Computed values

Compound, Symmetry, System, Functional, Remark, Result, experiment
LaIrSe₃, "Pnma, orthorhombic", -, r2SCAN+rVV10, -, net magnetic moment 0.00 μB/atom, -
WMoOBr₃Cl₄, "P1, triclinic", -, r2SCAN+rVV10, -, formation energy -1.12 eV/atom, -
CePtAu, "C2/m, monoclinic", -, r2SCAN+rVV10, the magnetic order is undecided, largest atomic moment 0.80 μB; magnetisation 0.00 T; size of the spin polarisation at Fermi level 0.0 %; lead of parallel spins over the best other order -2 meV per magnetic atom, -
Mn2O3, C2/m, "double counting: following, kelvin: 600", "PBEsol+DMFT at 600 K, paramagnetic", -, gap of the paramagnet by DMFT 1.4 eV; paramagnet's largest lasting local moment along one axis by DMFT 3.9 μB; largest instantaneous local moment along one axis by DMFT 3.96 μB, "Mn2O3 (ζ, perovskite, P-1): band gap 0.45 eV (direct)"
ScMn₄P₂, "P4₂/mnm, tetragonal", "double counting: fixed, kelvin: 600", PBEsol+DMFT at 600 K with a fixed double counting, -, "magnetic ions' share of the states at the poorer edge of the gap by DMFT, taken as 0 if there is no gap or a wide band sets it 0.0 %", -
HfBeGa, "P6₃/mmc, hexagonal", -, DFT-r2SCAN, -, volume 14.8 Å³/atom, -
NaMnTe2, Pc, -, r2SCAN+rVV10, -, largest atomic moment 4.20 μB; magnetisation 0.00 T; size of the spin polarisation at Fermi level 0.0 %, -
LiMg2Ag, Fm-3m, -, DFT-r2SCAN, -, volume 18.3 Å³/atom, -
UMo₁₃P₉, "P6̄m2, hexagonal", -, DFT-r2SCAN, the magnetic order is undecided, net magnetic moment 0.08 μB/atom, -
neptunium phosphide, "Fm3̄m, cubic", -, r2SCAN+rVV10, -, volume 23.5 Å³/atom, -
lanthanum tribromide, "R3̄, rhombohedral", -, DFT-HSE06, -, calculated band gap 5.20 eV, LaBr3 (P63/m): band gap 5.9 eV
BaNi₄O₈, "R3̄m, rhombohedral", element: Ni, PBEsol+U+V, -, mean U by linear response 9.55 eV; mean V to the ligands by linear response 1.28 eV; d share of the valence-band top by PBEsol+U+V 18 %, -